{"compound": "La4CuO7", "space_group": "C2/m", "method": "r2SCAN+rVV10", "elongation of the equilibrium morphology": 1.1, "degree of flatness of the equilibrium particle shape": 1.1, "dominant facet family's share of the equilibrium crystal shape (ECS) area [%]": 50, "weighted surface energy γ̄ (Wulff shape) [J m-2]": 1.041, "5 nm particle formation energy [eV/atom]": -3.135}
{"compound": "Zr3As", "space_group": "P4_2/n", "method": "r2SCAN+rVV10", "net magnetization [μB per atom]": 0.00}
{"compound": "La23RhAl72", "space_group": "P-6m2", "method": "PBEsol", "crystal density [g/cc]": 4.25, "energy relative to the most stable decomposition products [meV/atom]": 46, "DOS at the Fermi level [per eV per atom]": 0.42}
{"compound": "Nb4BeC2", "space_group": "Cmcm", "method": "r²SCAN", "theoretical band-gap energy [eV]": 0.00}
{"compound": "melilite-type Ca2BeSi2O7", "method": "r2SCAN+rVV10", "elastic shear modulus [GPa]": 69, "Young modulus [GPa]": 173}
{"compound": "SrCaTi2O6", "space_group": "Cmcm", "system": "(1 0 1) surface", "method": "r²SCAN", "ionization potential [eV]": 6.59}
{"compound": "Hf2OsIr", "space_group": "Fm-3m", "system": "(211) surface", "method": "r2SCAN+rVV10", "E_surf [J m-2]": 2.45}
{"compound": "V2GeN", "space_group": "P6_3/mmc", "system": "neutral germanium monovacancy, Ge-rich limit", "method": "r²SCAN", "energy of formation [eV]": 1.62}
{"compound": "O3-type NaCrS2", "space_group": "R-3m", "method": "r2SCAN+rVV10", "remark": "the magnetic order is undecided", "max. atomic moment [μB]": 2.81, "magnetization [T]": 0.50, "ferromagnetic stabilization energy relative to the lowest competing magnetic order [meV per magnetic atom]": 0.0, "observed": "ordered moment 3 μB (O3-type layered, rhombohedral, for Cr, quoted experimental value)"}
{"compound": "U2Ir", "space_group": "C2/m", "system": "(2 0 1) surface", "method": "r²SCAN", "work function [eV]": 3.12}
{"compound": "SrCa2P2", "space_group": "Pnma", "method": "HSE06", "theoretical E_g^dir [eV]": 1.76, "theoretical E_gap with SO coupling [eV]": 1.72}
{"compound": "YIrGa", "space_group": "Pnma", "method": "r²SCAN", "bulk elastic modulus [GPa]": 133}
{"compound": "Heusler Co2TiGa", "system": "(1 1 0) surface", "method": "r²SCAN", "remark": "on (110), with the saddle 0.38 eV below the gas", "kinetic barrier to dissociative adsorption of NH3 gas with the r2SCAN meta-GGA [eV]": 0.00}
{"compound": "inverse spinel magnesium orthostannate", "space_group": "Imma", "method": "r²SCAN", "ΔH_f [eV/atom]": -2.50}
{"compound": "Ge(TeO3)2", "space_group": "P2_1/c", "method": "r²SCAN", "crystal density [g/cc]": 5.10, "energy relative to the most stable decomposition products [meV/atom]": -13, "atomisation energy per atom [eV/atom]": 4.14}
{"compound": "thallium cadmium chloride", "space_group": "Pnma", "method": "HSE06+D3", "average volume per atom [Å³/atom]": 26.4, "observed": "volume 26.44 Å³/atom (diffraction)"}
{"compound": "Ca5CePd6", "space_group": "Cmmm", "method": "r²SCAN", "crystal density [g/cc]": 6.18, "energy relative to the most stable decomposition products [meV/atom]": 9, "atomisation energy per atom [eV/atom]": 3.93, "DOS at the Fermi level [per eV per atom]": 0.48}
{"compound": "CeCu4Al8", "space_group": "I4/mmm", "method": "r2SCAN+rVV10", "crystal density [g/cc]": 5.14, "energy relative to the most stable decomposition products [meV/atom]": -10, "atomisation energy per atom [eV/atom]": 4.24, "DOS at the Fermi level [per eV per atom]": 0.30}
{"compound": "BaPbSi2O6", "space_group": "P2_1", "system": "(0 0 1) surface", "method": "band alignment in G0W0 (on r2SCAN's bands)", "IP (G0W0, most stable surface) [eV]": 6.72, "G0W0 electron affinity of the most stable surface [eV]": 0.63}
{"compound": "Ba3BiN", "space_group": "P63/mmc", "method": "r2SCANh", "theoretical E_g^dir [eV]": 1.59, "theoretical E_gap with SO coupling [eV]": 1.21, "crystal density [g/cc]": 6.14, "energy relative to the most stable decomposition products [meV/atom]": -134}
{"compound": "Pr3Ni13B2", "space_group": "P6/mmm", "method": "r²SCAN", "remark": "4f moments left out; the magnetic order is undecided", "net magnetization [μB per atom]": 0.00}
{"compound": "Cd3Zn2TeSe4", "space_group": "Imm2", "system": "neutral cadmium monovacancy", "method": "r2SCAN+rVV10", "change in total cell magnetization due to one vacancy [μB]": 0.00}
{"compound": "Er2AsBr2", "space_group": "P-3m1", "method": "r2SCAN+rVV10", "elastic shear modulus [GPa]": 20, "Young modulus [GPa]": 50}
{"compound": "Fe5Pt6Al", "space_group": "Cmmm", "method": "r²SCAN", "net magnetization [μB per atom]": 1.48}